{"formula": "Pb8S7Se", "sg": "Fmm2", "xc": "HSE06@PBE", "theoretical band gap [eV]": 1.51}
{"formula": "WCoGe", "sg": "P6̄2m", "case": "cell parameters taken from WPdGe", "xc": "BLYP", "theoretical band gap [eV]": 0.00}
{"formula": "Rb₂Co₃S₄", "sg": "Fmmm", "xc": "hybrid DFT (HSE06)", "theoretical band gap [eV]": 2.53}
{"formula": "ordered In₀.₅Ga₀.₅Te", "sg": "P4/mmm", "xc": "WC", "theoretical band gap [eV]": 0.00}
{"formula": "GaP", "expt.": "band gap 2.24 eV (300 K)", "xc": "GW (G₀W₀@PBE)", "theoretical band gap [eV]": 2.24}
{"formula": "ordered In₀.₇₅Al₀.₂₅P", "sg": "Cm", "expt.": "In0.75Al0.25P (alloy, P63mc): band gap 2.05 eV (nanostructure, 300 K, cathodoluminescence)", "xc": "HSE06@PBE", "theoretical band gap [eV]": 1.81}
{"formula": "Ga₃AlPAs₃", "sg": "Cm", "xc": "HSE06@PBE", "theoretical band gap [eV]": 1.41}
{"formula": "CaRuO2Se", "sg": "P4/mmm", "xc": "PW91", "theoretical band gap [eV]": 0.00}